With AM05, we obtain for Ti2PbBaO6 (space group Pmm2) ((100)-plane biaxial strain: +1.5%) (remark: doubtful: it relaxed to a cell whose proportions differ from the given one's by over 8%) a mean atomic volume of 13.1 Å³/atom.
Calculations on a sheet of Ga2Te2S with HSEsol (remark: doubtful: this k-mesh is coarse for a metal) yield an E_vac − EF of 5.19 eV.
Calculations on an isolated sheet of InSe (biaxially strained in plane by +2.4%) with DFT (PBE) yield an energy relative to the unstrained structure of 6.741 meV atom⁻¹ and an average in-plane stress (tensile positive) of 1.396 N/m.
With DFT (PBEsol), we obtain for Ga6PN5 (space group P31m) ((0001)-plane biaxial strain: +1.5%) (remark: without LO-TO splitting) a top zone-centre optical mode of 626 1/cm.
Calculations on TiS2 (space group Fd-3m) (keeping the SnS2 lattice) with DFT (PBEsol) yield a min. optical phonon freq. at Γ (imag. as negative) of -157.8 1/cm.
With DFT (PBEsol), we obtain for PtTi3Si4 (space group Pm) ((001)-plane biaxial strain: -1.6%) a lattice parameter a of 4.849 Å, a b of 3.658 Å, a unit-cell edge length c of 6.500 Å, a D_calc of 6.497 g cm⁻³, a mean NN distance of 2.441 Å and a shortest Si nearest-neighbour distance of 2.403 Å.
Calculations on Hf3WO8 (space group P2/m) (keeping the WRu3O8 lattice) with DFT (PBEsol) yield a DOS near EF (about ±0.4 eV) of 0.372 states/eV per atom.
Calculations on Ag2CuSn (space group P3m1) with DFT (PBE) yield a DOS near EF (about ±0.2 eV) of 0.307 states/eV per atom and a ⟨vF⟩ of 10.59 10⁵ m/s.
Calculations on NbScC2 (space group R-3m) with MACE-MPA-0 (machine-learned potential) yield an elastic stiffness constant C44 of 145.3 GPa.
Calculations on a sheet of InGaSSe (-0.5% biaxial strain in its plane) with DFT-LDA yield a theoretical band-gap energy of 1.35 eV.
With DFT (PBEsol), we obtain for WTaC2 (space group P4/mmm) ((001)-plane biaxial strain: -1.2%) a min. optical phonon freq. at Γ (imag. as negative) of 111.6 1/cm.
Calculations on SnCu3Ni3Li (space group Amm2) with MS2 (remark: doubtful: it includes the strain energy of another functional's geometry) yield a formation energy of -0.04 eV/atom.
With rSCAN, we obtain for hcp Ru (space group P63/mmc) a DOS near EF (about ±0.2 eV) of 0.789 states/eV per atom.
Calculations on TiZr2HfN4 (space group P2/m) with PET-OMAD-S (machine-learned potential) yield a mean atomic volume of 11.1 Å³/atom.
Calculations on Ni5Pd2 (space group Immm) with EAM (force field) yield a shear modulus (VRH average) of 55.76 GPa, a Hill-averaged Young's modulus of 149.0 GPa, an isotropic Poisson ratio (VRH) of 0.336, a polycrystalline longitudinal elastic wave velocity vl of 4.794 km s⁻¹, a polycrystalline shear wave velocity of 2.381 km s⁻¹ and an elastic Debye temperature θD of 345.5 K.
With DFT (PBE), we obtain for WGe (space group P-6m2) a formation energy of 0.22 eV/atom.
Calculations on Ti2NbHfO8 (space group Cmm2) (sheared by +4.5% between the [100] and [001] axes) with PBE+U yield a highest spin magnetic moment among all atomic sites of 0.000 Bohr magnetons.
As measured, Ge (Fd-3m) has a longitudinal speed of sound of 5400 m/s, or 5.4 km/s, a transverse speed of sound of 3.2 km/s (cubic) and a Debye temperature of 374 K. With DFT (PBEsol), we obtain for diamond-cubic Ge (space group Fd-3m) a polycrystalline longitudinal elastic wave velocity vl of 5.037 km s⁻¹, a polycrystalline shear wave velocity of 2.992 km s⁻¹ and an elastic Debye temperature θD of 344.6 K.
Calculations on Al2Co (space group Cmmm) (P = 10 GPa) with DFT (r2SCAN) yield a DOS near EF (about ±0.2 eV) of 0.361 states/eV per atom.
Calculations on ZnHgSeTe (space group R3m) with DFT (PBEsol) (remark: without LO-TO splitting) yield a top zone-centre optical mode of 206 1/cm.
In experiments on BP (F-43m), the highest zone-centre phonon is 794 cm⁻¹ (zinc blende, 300 K, Raman scattering). With PBE+D3(BJ), we obtain for zinc-blende BP (space group F-43m) (remark: without LO-TO splitting) a top zone-centre optical mode of 821 1/cm.
With DFT (PBEsol), we obtain for AlN (uniaxial strain ∥ [11-20]: +3%, transverse dimensions constant) a mean NN distance of 1.906 Å, a shortest N nearest-neighbour distance of 1.906 Å and a longest N–neighbour distance in the first coordination sphere of 1.917 Å.
Calculations on ZnSr2N2 (space group I4/mmm) with DFT (PBEsol) yield a theoretical Eg (direct) of 0.769 eV.
With DFT (PBE), we obtain for Ni6FeMn (space group P4/mmm) ((001)-plane biaxial strain: -3.6%) a DOS near EF (about ±0.2 eV) of 0.684 states/eV per atom, a spin polarization around the Fermi energy of -40.67 % and a highest spin magnetic moment among all atomic sites of 3.337 Bohr magnetons.
With DFT (PBEsol), we obtain for CdAl11 (space group Amm2) a DOS near EF (about ±0.4 eV) of 0.383 states/eV per atom.
Calculations on Pt5InAs (space group P4/mmm) (on the lattice of Pt5InSi) with DFT (PBE) yield a DOS near EF (about ±0.2 eV) of 0.196 states/eV per atom.
When unstrained Fe1.5Co1.5Si (alloy, Fm-3m) is measured, the saturation moment per atom is 1.405 μB (1.8 K, SQUID magnetometry). Calculations on Co3Fe3Si2 (space group R3m) ((0001)-plane biaxial strain: -0.5%) with DFT-LDA yield a magnetic moment of 1.20 Bohr magnetons per atom.
Experimentally, unstrained TiBaO3 (tetragonal, P4mm) has a band gap of 3.2 eV. With GW (G0W0@PBEsol), we obtain for rhombohedral TiBaO3 ([0001] axis strained uniaxially by -4.5%) a theoretical band-gap energy of 3.45 eV.
Calculations on SnGe3Si2N8 (space group Imm2) (-1% biaxial strain in the (001) plane) with DFT (PBE) yield a mh* (harmonic average over directions) of 0.929 m_e.
Calculations on Hf6BSn2 (space group P-62m) (on the lattice of Ti6BSn2) with DFT (PBE) yield a mean NN distance of 2.620 Å and a Hf-site bond distance averaged over the first neighbor shell of 2.794 Å.
With DFT (r2SCAN), we obtain for Ni2CoSi6 (space group Immm) (uniaxial strain ∥ [010]: +2%, transverse dimensions constant) a DOS near EF (about ±0.2 eV) of 0.131 states/eV per atom, an energy relative to the unstrained structure of 3.634 meV atom⁻¹ and a uniaxial tensile stress (negative in compression) of 4.631 GPa.
With PET-OMAD-S (machine-learned potential), we obtain for ordered HfS1.75Se0.25 (space group R3m) (remark: without LO-TO splitting) a top zone-centre optical mode of 322 1/cm.